r²SCAN gives Ga$_2$HfMg in P4/mmm, tetragonal a Debye characteristic temperature from elastic data of 353.2 K.

r²SCAN predicts that AlBaGa$_2$Si in I4mm, tetragonal has an atomic volume of 22.3 Å³ per atom.

HSE06 gives GaMgP in P4/nmm, tetragonal a computed band gap E$_g$ of 0.00 eV.

PBEsol gives tetragonal perovskite O$_3$PbTi (-2% strain applied along the [100] axis) a lowest optical phonon frequency at Γ (imaginary shown as negative) of 98.54 cm⁻¹.

r²SCAN gives MgZnO2 in R3m (+1.2% biaxial strain in the (10-10) plane) a lattice parameter c of 15.91 Å, a density ρ of 4.223 g/cm^3, a mean nearest-neighbour (NN) spacing of 1.974 Å, a d$_{min}$(O–first shell) of 1.966 Å, a distance from O to its farthest first-shell neighbor of 1.993 Å and a strain perpendicular to the (10$\bar{1}$0) plane of -1.237 %.

HSE06 predicts that C$_2$GeSiW$_4$ in P$\bar{6}$m2, hexagonal has a ΔE$_f$ of 0.16 eV atom⁻¹.

r²SCAN gives CW in Fm$\bar{3}$m, cubic an atomic volume of 10.4 Å³ per atom. Experiment gives CW (P-6m2) a volume of 10.38 Å³/atom (diffraction).

PET-MAD-S 1.6 (machine-learned potential) gives V2SiMoC4 in P3m1 (-0.5% biaxial strain in the (0001) plane) (remark: without LO-TO splitting) a highest phonon wavenumber at q = 0 (without LO–TO splitting) of 784 cm⁻¹.

vdW-DF-cx predicts that LaN$_2$Rh$_2$Sr in P$\bar{4}$m2, tetragonal has a density of electronic states g(E) within roughly 0.2 eV on either side of the Fermi level of 0.356 states/eV per atom.

HSE06 predicts that F$_2$Fe$_2$OPb$_2$S$_2$ in I4/mmm, tetragonal has a magnetic moment of 0.89 μB per atom.

v2-sregTM predicts that B19 PtV in Pmma, orthorhombic (+4.5% strain applied along the [001] axis) has a density of electronic states g(E) within roughly 0.2 eV on either side of the Fermi level of 1.079 states/eV per atom and a mean magnitude of the group velocity on the Fermi surface of 3.029 10⁵ m/s.

HSE06 gives AuBr$_2$Cs$_3$ in Immm, orthorhombic a lattice parameter a of 5.216 Å, a lattice parameter b of 7.379 Å, a lattice parameter c of 15.70 Å, a density ρ of 4.153 g/cm^3, a mean nearest-neighbour (NN) spacing of 3.674 Å and an average distance from Br to its 6 nearest neighbors of 3.682 Å.

r²SCAN predicts that Ga5Al2As4Sb3 in R3m (-1% biaxial strain in the (10-10) plane) has a computed band gap E$_g$ of 0.00 eV.

rVV10 predicts that BiBrSe in P2$_1$/m, monoclinic ([010], [100] shear strain component = +3.38%) has a lowest optical phonon frequency at Γ (imaginary shown as negative) of 26.79 cm⁻¹.

r²SCAN+D3(BJ)-ATM gives In3Ga3Sb2P4 in Cm a ΔE$_f$ of -0.29 eV atom⁻¹.

PET-OMat-S (machine-learned potential) gives tiemannite (HgSe) an atomic volume of 30.8 Å³ per atom. In the lab, it shows a volume of 28.15 Å³/atom (diffraction).

PBEsol gives Sn7Si in R3m (+0.75% biaxial strain in the (11-20) plane) a lowest optical phonon frequency at Γ (imaginary shown as negative) of 29.04 cm⁻¹.

HSE06 predicts that BeCdGe$_2$P$_4$ in I$\bar{4}$, tetragonal (constrained to the BeCdSi$_2$P$_4$ lattice) has a computed minimum direct band gap of 1.962 eV.

TPSS gives In$_4$N$_3$Te in Pm$\bar{3}$m, cubic (remark: doubtful: it includes the strain energy of another functional's geometry) a ΔE$_f$ of 0.86 eV atom⁻¹.

PBEsol gives Cs$_2$K$_3$NaRb$_2$S$_4$ in Fmm2, orthorhombic a polycrystalline longitudinal sound velocity of 3.034 km s⁻¹, a S-wave velocity of the polycrystalline material of 1.617 km s⁻¹ and a Debye characteristic temperature from elastic data of 168.3 K.

HISS gives ZnCdSi2P3As in P1 a computed minimum direct band gap of 2.292 eV.

PBEsol gives AlHfSc in P4/nmm, tetragonal (remark: without LO-TO splitting) a highest phonon wavenumber at q = 0 (without LO–TO splitting) of 274 cm⁻¹.

r²SCAN-L gives Cs2HfF6 in P-3m1 an atomic volume of 19.2 Å³ per atom. When it is measured, the volume is 19.65 Å³/atom (diffraction).

LDA gives AlGa$_4$N$_3$Sb$_2$ in R3m, rhombohedral a ΔE$_f$ of -0.52 eV atom⁻¹.